First-principles data

antiperovskite Ca$_3$OPb [Pm$\bar{3}$m, no. 221] by DFT (r2SCAN) => cell volume per atom 22.6 Å^3/atom; vs expt.: volume = 22.77 Å³/atom (diffraction)
orthorhombic BrCrO [Pmmn, no. 59], compare: mixture by BEEF-vdW against the same mixture => BEEF-vdW energy relative to the mixture of competing phases 53 meV atom⁻¹